Calculated properties

CoCuS2 (R-3m, no. 166), (11-20) facet, 14.9-Å-thick slab by hybrid DFT (HSE06) → calculated Eg (direct) 1.496 eV
TeO2 (Ima2), (010) surface, 13.1 Å film by hybrid DFT (HSE06) → calculated Eg (direct) 3.851 eV; vs lab value: bulk TeO2 (alpha-TeO2 (paratellurite), P41212): smallest direct gap = 3.79 eV (powder, diffuse reflectance spectroscopy)
Be2MgS3 (Cc, no. 9), (010) facet, 10.9-Å-thick slab by WC → calculated Eg (direct) 3.506 eV
Ge2Si (C2, no. 5), (001) facet, 12.1 Å layer with hydrogen surface passivation by DFT (PBEsol) → calculated Eg (direct) 1.401 eV
Cd2BaK2Te4 (C2/m, no. 12), (010) facet, 9.2-Å-thick slab by DFT (PBEsol) → calculated Eg (direct) 0.871 eV
CdAt2 (R-3m), sheet, 2 layers by HSE06+D3 → calculated Eg (direct) 2.566 eV, hole effective mass (harmonic mean over directions) 0.517 mₑ
Ca3SiO4Br2 (P-1, no. 2), (010) facet, 14.6-Å-thick slab by PBEsol+D3 → calculated Eg (direct) 4.217 eV
MgBa2F6 (P-3m1, no. 164), (10-10) facet, 5.0-Å-thick slab by HSE12+SOC → calculated Eg (direct) 6.822 eV
UCs2O4 (I4/mmm, no. 139) by DFT (r2SCAN) → calculated Eg (direct) 2.085 eV
Cd5S2Se3 (C2, no. 5), (100) facet, 18.9-Å-thick slab by TM → calculated Eg (direct) 0.824 eV
YSr2SbO6 (R-3, no. 148), (11-20) facet, 5.9-Å-thick slab by HLE16 → calculated Eg (direct) 2.977 eV
AuSrP (P63/mmc, no. 194), (11-20) facet, 6.5-Å-thick slab by hybrid DFT (HSE06) → calculated Eg (direct) 0.588 eV
Cd2Mg2S3Te (P3m1, no. 156), (11-20) facet, 8.4-Å-thick slab by vdW-DF2 → calculated Eg (direct) 1.582 eV
BaZnCl4 (Pbcn), (001) surface, 10.2 Å film by hybrid DFT (HSE06) → calculated Eg (direct) 6.202 eV
Al2PSb (Pmc21, no. 26), (110) facet, 10.6-Å-thick slab by hybrid DFT (HSE06) → calculated Eg (direct) 2.033 eV
CsCl2 (I4/mmm), (100) surface, 9.4 Å film by hybrid DFT (HSE06) → calculated Eg (direct) 3.517 eV